Simulation summary

compound, space group, observed, theory, remark, cell volume per atom [Å^3/atom]
CsPu2O6, "P-1, #2", -, r2SCAN meta-GGA, -, 19
TiMn, "Fd-3m, #227", -, r2SCAN meta-GGA, -, 16
rhombohedral SbI3, R-3, volume = 42.20 Å³/atom (diffraction), revTPSS, it relaxed far from the starting structure, 54
K6OBr3, "R-3c, #167", -, r2SCAN+rVV10, -, 34
ZrCl3, "P63/mcm, #193", ZrCl3 (C2/m): volume = 40.84 Å³/atom (diffraction), r2SCAN+D3, -, 26
fcc Ir, Fm-3m, volume = 14.15 Å³/atom (diffraction), PBE0, -, 14
LaAgSb2, "P4/nmm, #129", -, revTPSS, -, 26
Mn3As, I4/mmm, -, r2SCAN meta-GGA, -, 14